First-principles data

Crystal; Space group; Case; experiment; Theory; Volume [Å³/atom]
sodium oxide; Pnma; -; Na2O (Fm-3m): volume 14.25 Å³/atom (diffraction); r2SCAN; 12.9
CuZnO₂; P4̄m2; +1% equibiaxial strain in (001); -; LDA; 11.1